Calculated properties

According to PBEsol, NaLiTe2 [P63/mmc] (+1.5% biaxial strain in the (0001) plane) (remark: doubtful: the gap is so narrow that the bands may be crossed or inverted) has a computed direct band gap of 0.237 eV.
At the HSE06@PBE level, rutile germanium dioxide [#136] ((001) biaxial strain, ε<sub>∥</sub> = +2%, ε<sub>⊥</sub> = 0) shows a computed direct band gap of 2.604 eV. Measurements on unstrained GeO2 (rutile, P42/mnm) find a band gap of 4.68 eV (10 K, optical absorption).
According to PBE, SnSi4C5 [P3m1] has a computed direct band gap of 2.224 eV.
At the PBE level, AgCu<sub>3</sub>Ni<sub>2</sub>Sn<sub>2</sub> [#38] shows a near-Fermi-level density of states (DOS, window half-width ≈ 0.2 eV) of 0.460 states/eV per atom.
At the AM05 level, KCdSb [#129] (uniaxially strained by -0.75% along [110]) (remark: without LO-TO splitting) shows a highest-frequency Γ mode without LO–TO splitting of 143 cm-1.
At the GFN1-xTB (tight binding) level, 6H-silicon carbide [#186] shows an elastic stiffness coefficient c<sub>33</sub> of 450.3 GPa, an elastic stiffness coefficient c<sub>44</sub> of 116.3 GPa, a Poisson's ratio (Hill) of 0.228, a Vickers hardness predicted by an empirical model of 20.49 GPa, a polycrystalline P-wave velocity of 11.43 km/s and an isotropic aggregate V<sub>S</sub> of 6.783 km/s. Experimentally, it has a C33 of 565 GPa (6H, single crystal), a C44 of 168 GPa (6H, 300 K, ultrasonic resonance), a Poisson's ratio of 0.16 (α (mainly 6H), ceramic, hot-pressed, Al-based sintering aid, ultrasonic wave speeds), a Knoop hardness of 2480 kgf/mm² (6H) and a longitudinal speed of sound of 13300 m/s (6H, 300 K, ultrasonic resonance). Experimentally, SiC (phase not stated) has a transverse speed of sound of 7.74 km/s (ceramic, SiC-B grade, density 3.23 g/cm3).
According to rSCAN, Ag<sub>5</sub>PdSn<sub>2</sub> [#25] has a computed band gap of 0.00 eV.
According to PW91, NaSbO3 [Pm-3m] (remark: doubtful) has a near-Fermi-level density of states (DOS, window half-width ≈ 0.2 eV) of 0.023 states/eV per atom.
At the PET-MAD-S 1.6 (machine-learned potential) level, InAlAsSb [#156] shows a shear modulus (VRH average) of 25.31 GPa, a Young's modulus (Voigt–Reuss–Hill average) of 65.57 GPa, an elastic stiffness coefficient c<sub>11</sub> of 91.59 GPa, an elastic stiffness coefficient c<sub>12</sub> of 39.98 GPa, an elastic stiffness coefficient c<sub>13</sub> of 26.70 GPa and an elastic stiffness coefficient c<sub>33</sub> of 111.2 GPa.
At the PBEsol level, Ba<sub>2</sub>ZnTeO<sub>6</sub> [#225] ((001) in-plane biaxial strain of -2%) shows a V/N of 13.3 Å3/atom.
According to r²SCAN, W<sub>2</sub>MoO<sub>9</sub> [#164] (uniaxially strained by +1.5% along [0001]) has a V/N of 13.8 Å3/atom.
According to rVV10, wurtzite beryllium selenide [#186] ((0001) in-plane biaxial strain of -1.5%) has a computed direct band gap of 4.181 eV. Experiment gives unstrained BeSe (zincblende, F-43m) a smallest direct gap of 5.5 eV (direct gap at zone centre).
According to PBE0, cubic cadmium selenide [#216] has a computed band gap of 1.81 eV. Experimentally, it has a band gap of 1.7 eV (sphalerite, 300 K, direct).
According to PBE, Sr2ZrPbO6 [P4/mmm] (on the lattice of Sr2TiPbO6) has a computed band gap of 1.08 eV.
According to PBEsol, Zr<sub>3</sub>CN [#161] ((0001) biaxial strain, ε<sub>∥</sub> = +3%, ε<sub>⊥</sub> = 0) has a mean NN distance of 2.308 Å, a shortest Zr nearest-neighbour distance of 2.301 Å and a maximum distance from Zr to its first-shell neighbors of 2.354 Å.
According to PBE+D3(BJ), Cd<sub>2</sub>I<sub>3</sub>Cl [#166] ((0001) in-plane biaxial strain of -0.8%) has a strain energy E<sub>s</sub> of 0.901 meV atom⁻¹ and an average in-plane stress (tensile positive) of -0.437 GPa.
According to PBEsol, Mn<sub>2</sub>PtNi<sub>5</sub> [#47] (uniaxially strained by -1% along [100]) has a net magnetization of 1.15 μB/atom.
At the EAM (force field) level, AgW [#221] shows a V/N of 16.5 Å3/atom.
At the PBEsol level, hexagonal PrRu3B2 [P6/mmm] (-3% biaxial strain in the (0001) plane) shows a near-Fermi-level density of states (DOS, window half-width ≈ 0.2 eV) of 1.377 states/eV per atom, a highest spin magnetic moment among all atomic sites of 0.150 μB, a strain energy E<sub>s</sub> of 72.44 meV atom⁻¹, an average in-plane stress (tensile positive) of -15.24 GPa and a spin polarisation of the electronic states near the Fermi level of 9.92 %.
According to PBEsol, matlockite (PbFCl) [#129] has a lowest optical phonon frequency at Γ (imaginary shown as negative) of 43.62 cm-1.
According to PET-MAD-S 1.6 (machine-learned potential), CsCl-type CaPd has a shear modulus (VRH average) of 23.87 GPa, a Young's modulus (Voigt–Reuss–Hill average) of 63.57 GPa, an elastic stiffness coefficient c<sub>11</sub> of 91.82 GPa, an elastic stiffness coefficient c<sub>12</sub> of 48.59 GPa, an elastic stiffness coefficient c<sub>44</sub> of 25.50 GPa and a Poisson's ratio (Hill) of 0.332.
At the PBEsol level, HfTi3AlN3 [P-6m2] (-1% uniaxial strain along [11-20]) shows an average lateral strain of 0.223 %.
At the PBEsol+D3(BJ) level, AgCu2Sn [R3m] (remark: doubtful: it includes the strain energy of another functional's geometry) shows an enthalpy of formation of 0.05 eV atom⁻¹.
According to r²SCAN, EuAl<sub>2</sub>Si<sub>2</sub> [#164] (+1.5% uniaxial deformation along [0001], cell otherwise fixed) (remark: doubtful) has a near-Fermi-level density of states (DOS, window half-width ≈ 0.2 eV) of 0.513 states/eV per atom and a spin polarisation of the electronic states near the Fermi level of 78.40 %.
At the PBE level, Ru<sub>2</sub>NiAl [#225] (under 6 GPa) shows a near-Fermi-level density of states (DOS, window half-width ≈ 0.2 eV) of 1.097 states/eV per atom and a Fermi velocity averaged over the Fermi surface of 2.806 10⁵ m/s.
According to MACE-MPA-0 (machine-learned potential), CoPdGeSi [#31] has a V/N of 14.0 Å3/atom.
According to PBE, ZnHgS<sub>2</sub> [#115] has an elastic stiffness coefficient c<sub>13</sub> of 51.79 GPa, an elastic stiffness coefficient c<sub>33</sub> of 74.79 GPa, an elastic stiffness coefficient c<sub>44</sub> of 22.00 GPa, a Poisson's ratio (Hill) of 0.369, a polycrystalline P-wave velocity of 3.737 km/s and an isotropic aggregate V<sub>S</sub> of 1.705 km/s.
According to MACE-MPA-0 (machine-learned potential), SnPbS<sub>2</sub> [#166] has a V/N of 26.2 Å3/atom.
According to PBE, NbMoN2 [P-3m1] has a lowest optical phonon frequency at Γ (imaginary shown as negative) of 188.2 cm-1.
According to PET-OMat-S (machine-learned potential), CaAl2Si2-type BaCd<sub>2</sub>As<sub>2</sub> has an incompressibility of 43 GPa.
According to rev-vdW-DF2, Sn<sub>2</sub>Pb<sub>2</sub>SeTe<sub>3</sub> [#6] has an average Pb-site bond length (3 nearest neighbors) of 3.082 Å.
According to PBE, a 2D sheet of MoS<sub>2</sub> (molybdenum disulfide) (lattice fixed to that of TaS<sub>2</sub>) has an electron affinity χ of 5.00 eV.